Calculations on LiBaOH (P4/nmm) with r2SCAN meta-GGA yield an a-axis length of 3.894 angstrom, a length of lattice vector c of 7.663 angstrom, a density of 4.610 g/cm3 and an average distance from each atom to its closest neighbor of 2.114 angstrom.
With r2SCAN meta-GGA, we obtain for D022 Pd₃Nb (I4/mmm) (pressure: 4 GPa) an a-axis length of 3.882 angstrom, a length of lattice vector c of 7.981 angstrom, a density of 11.38 g/cm3, an average distance from each atom to its closest neighbor of 2.745 angstrom, a distance from palladium to the closest atom in its first coordination shell of 2.745 angstrom and a first-shell Pd bond distance (max.) of 2.784 angstrom. As measured, Pd3Nb (I4/mmm) at ambient pressure has a = 3.895, c = 7.913 Å (diffraction).
With r2SCAN meta-GGA, we obtain for CdSnO3 (R-3c) (-2% biaxial strain in the (0001) plane) an a-axis length of 5.459 angstrom, a length of lattice vector c of 14.13 angstrom, a density of 7.628 g/cm3, an average distance from each atom to its closest neighbor of 2.070 angstrom, a distance from tin to the closest atom in its first coordination shell of 2.048 angstrom and a first-shell Sn bond distance (max.) of 2.048 angstrom. In experiments on unstrained CdSnO3 (perovskite type, Pnma), the density is 7.615 g/cm³ (X-ray cell volume).
Calculations on CaIr2Sn7 (I4/mmm) with r2SCAN meta-GGA yield an a-axis length of 4.589 angstrom, a length of lattice vector c of 22.25 angstrom, a density of 8.900 g/cm3 and an average distance from each atom to its closest neighbor of 2.862 angstrom.
With r2SCAN meta-GGA, we obtain for CoGaF₆ (R-3) (-1.5% [0001] uniaxial strain) an a-axis length of 4.960 angstrom, a length of lattice vector c of 13.03 angstrom, a density of 4.355 g/cm3, an average distance from each atom to its closest neighbor of 1.897 angstrom, a distance from gallium to the closest atom in its first coordination shell of 1.895 angstrom and a first-shell Ga bond distance (max.) of 1.895 angstrom.
With HSE06 hybrid DFT, we obtain for NaGeBiTe₃ (P3m1) (+1% [0001] uniaxial strain) an a-axis length of 4.348 angstrom, a length of lattice vector c of 11.37 angstrom, a density of 6.131 g/cm3, an average distance from each atom to its closest neighbor of 3.070 angstrom, a distance from germanium to the closest atom in its first coordination shell of 2.899 angstrom and a first-shell Ge bond distance (max.) of 3.199 angstrom.
Calculations on C₇H₄Cl₂O (P2₁) (pressure: 2 GPa) with r2SCAN+D3(BJ) yield an a-axis length of 3.559 angstrom, a unit-cell parameter b of 14.61 angstrom, a length of lattice vector c of 5.886 angstrom, a density of 1.904 g/cm3, an average distance from each atom to its closest neighbor of 1.250 angstrom and a distance from chlorine to the closest atom in its first coordination shell of 1.716 angstrom. In the lab, C7H4Cl2O (P21) shows a = 3.809, b = 14.889, c = 6.201 Å (single crystal, 120 K, single-crystal X-ray diffraction, on the paper's own axes).
With DFT (PBEsol), we obtain for Mn₃Ba₂Sb₂O₂ (I4/mmm) an a-axis length of 4.051 angstrom, a length of lattice vector c of 21.25 angstrom, a density of 6.809 g/cm3 and an average distance from each atom to its closest neighbor of 2.422 angstrom. In the lab, it shows a = 4.367 Å.
Calculations on Al₂FeB₂ (P4/mbm) with r2SCAN meta-GGA yield an a-axis length of 5.497 angstrom, a length of lattice vector c of 3.143 angstrom, a density of 4.596 g/cm3 and an average distance from each atom to its closest neighbor of 2.022 angstrom.
Calculations on Sn₂InNi₄Sb (Pmm2) with DFT (PBEsol) yield an a-axis length of 3.378 angstrom, a unit-cell parameter b of 3.957 angstrom, a length of lattice vector c of 9.558 angstrom, a density of 9.211 g/cm3 and an average distance from each atom to its closest neighbor of 2.570 angstrom.
Calculations on Mn4CoPtNi4 (P4/m) with DFT (PBEsol) (remark: not the ground state) yield an a-axis length of 5.731 angstrom, a length of lattice vector c of 3.537 angstrom, a density of 10.13 g/cm3, an average distance from each atom to its closest neighbor of 2.443 angstrom, a distance from cobalt to the closest atom in its first coordination shell of 2.416 angstrom and a first-shell Co bond distance (max.) of 2.509 angstrom.
Calculations on GaZr₄B (P4/mcc) (pressure: 10 GPa) with r2SCAN meta-GGA yield an a-axis length of 6.243 angstrom, a length of lattice vector c of 5.281 angstrom, a density of 7.186 g/cm3, an average distance from each atom to its closest neighbor of 2.592 angstrom, a distance from gallium to the closest atom in its first coordination shell of 2.640 angstrom and a first-shell Ga bond distance (max.) of 2.810 angstrom.